Simulation summary

Ag2NaS4Sb (space group I-42m, tetragonal), under 6 GPa pressure / PET-OMAD-S (machine-learned potential) / average volume per atom: 19.6 Å^3/atom
CN2Nb2V (space group P3m1, trigonal) / GGA-PBEsol / formation energy from the elements: -0.97 eV/atom
YMg2 (space group Fd-3m) / GGA-PBEsol / average volume per atom: 25.3 Å^3/atom [observed: YMg2 (P63/mmc): volume 25.65 Å³/atom (diffraction)]
CO8Si3 (space group C2, monoclinic) / GGA-PBEsol / lowest zone-center optical phonon frequency (negative if imaginary): 80.57 cm^-1
CoSi (space group Fm-3m, cubic) / GGA-PBE / average volume per atom: 12.6 Å^3/atom
beta-quartz GeO2 (space group P6222) / GGA-PBEsol / lowest zone-center optical phonon frequency (negative if imaginary): -109.0 cm^-1 / direction-averaged optical dielectric constant: 2.813 / direction-averaged n(0): 1.677 / optical birefringence (extraordinary minus ordinary): 0.012 [observed: GeO2 (P42/mnm): electronic permittivity 4.4 (along c); GeO2 (hexagonal, P3121): size of the birefringence 0.04; GeO2 (quartz, P3121): refractive index 1.735]
InAl2As3 (space group P3m1) / DFT-LDA / calculated band-gap energy: 0.66 eV
BeCdO2 (space group P3m1, trigonal) / GGA-PBE / calculated minimum direct band gap: 0.782 eV
PbGeCSi (space group Pm), +0.5% biaxial strain in the (001) plane / GGA-PBEsol / strain energy per atom: 0.321 meV atom⁻¹ / average in-plane stress (tensile positive): 0.508 GPa
2H-SnS2 (space group P-3m1) / PBE+D3(BJ) / calculated minimum direct band gap: 1.700 eV [observed: smallest direct gap 2.88 eV (CdI2 type, single crystal, forbidden direct transitions, optical absorption)]
FeSi-type RuSi, under 4.5 GPa pressure / GGA-PBE / lowest zone-center optical phonon frequency (negative if imaginary): 161.4 cm^-1
ordered Ge0.25Si0.75 (space group R3m, rhombohedral), under biaxial strain of -0.75% in the (0001) plane / GGA-PBEsol / lowest zone-center optical phonon frequency (negative if imaginary): 89.88 cm^-1
CdBe3F8 (space group C2/m) / GGA-PBEsol / average volume per atom: 9.2 Å^3/atom
ordered Na3.5Li0.5B2O5 (space group P1, triclinic), under biaxial strain of -1% in the (001) plane / SevenNet-l3i5 (machine-learned potential) / strain energy per atom: 0.442 meV atom⁻¹ / average in-plane stress (tensile positive): -0.620 GPa
CNNbW (space group P-6m2, hexagonal), at the lattice parameters of HfNbCN / GGA-PBE / D(E) averaged from about 0.2 eV below to about 0.2 eV above E_F: 0.497 states/eV per atom / avg. Fermi velocity v_F: 4.588 10⁵ m/s
HfO5W (space group Pmn2_1, orthorhombic) / r²SCAN / effective mass of electrons: 0.76 m0
BaSrZrSnO6 (space group F-43m), +1.6% biaxial strain in the (001) plane / mBJ / calculated minimum direct band gap: 5.121 eV
AlO3Y (space group R-3c, rhombohedral) / LAK (remark: doubtful: it includes the strain energy of another functional's geometry) / formation energy from the elements: -3.64 eV/atom [observed: AlO3Y (perovskite, Pnma): formation enthalpy -1813.4 kJ/mol, or -3.7589 eV/atom (298 K)]
AgCu2Sn (space group Pmm2), -2.25% uniaxial strain along [001], other dimensions held / GGA-PBEsol / strain energy per atom: 3.925 meV atom⁻¹ / uniaxial stress σ (positive in tension): -3.561 GPa
Ag4KO4Sc (space group I-4m2, tetragonal) / SevenNet-l3i5 (machine-learned potential) (remark: without LO-TO splitting) / top zone-centre optical mode: 590 cm^-1
ordered KTa0.5Nb0.5O3 (space group Pmm2, orthorhombic) / SevenNet-0 (machine-learned potential) / average volume per atom: 13.4 Å^3/atom
CrIn2O4 (space group Fd-3m, cubic) / MACE-MPA-0 (machine-learned potential) (remark: not the ground state) / average volume per atom: 13.7 Å^3/atom
SiGe (space group R-3m), +2% uniaxial strain along [11-20], other dimensions held / GGA-PBEsol / strain energy per atom: 4.171 meV atom⁻¹ / uniaxial stress σ (positive in tension): 3.096 GPa
PbGe2SiO8 (space group P2) / DFT-LDA / effective mass of electrons: 0.17 m0
AsAuLi2Se4 (space group P-42m, tetragonal) / r²SCAN (remark: doubtful: it includes the strain energy of another functional's geometry) / formation energy from the elements: -0.51 eV/atom
ordered Sn0.5Si0.5O2 (space group I-4, tetragonal), (110) biaxial strain, ε_∥ = +1%, ε_⊥ = 0 / GGA-PBEsol / effective mass of electrons: 0.61 m0
CuPt-ordered In0.5Ga0.5P, under biaxial strain of +3% in the (0001) plane / DFT-LDA / calculated minimum direct band gap: 0.535 eV [observed: unstrained In0.5Ga0.5P (CuPt-ordered, R3m): band gap 1.8 eV (298 K, spontaneously ordered sample, approximate value)]
ordered Zr0.5Ti0.5VCo2Si2 (space group Pm, monoclinic), under biaxial strain of -2% in the (001) plane / r²SCAN / D(E) averaged from about 0.4 eV below to about 0.4 eV above E_F: 0.699 states/eV per atom / strain energy per atom: 11.96 meV atom⁻¹ / average in-plane stress (tensile positive): -7.704 GPa
CsCl-type HgLa / WC / D(E) averaged from about 0.2 eV below to about 0.2 eV above E_F: 1.379 states/eV per atom / avg. Fermi velocity v_F: 3.532 10⁵ m/s / Drude plasma energy ħω_p averaged over directions: 4.878 eV / (ρλ)_avg over directions: 9.986 10⁻¹⁶ Ω m²
Hf2Zr2CN2 (space group R3m) / rSCAN / D(E) averaged from about 0.2 eV below to about 0.2 eV above E_F: 0.429 states/eV per atom
ordered Hf0.25Zr0.5Ti0.25O2 (space group I-4, tetragonal) / GGA-PBEsol (remark: doubtful) / effective mass of electrons: 2.73 m0
Se (space group P3_121, trigonal) / PET-OMAD-S+D3(BJ) (machine-learned potential) / lowest zone-center optical phonon frequency (negative if imaginary): 123.9 cm^-1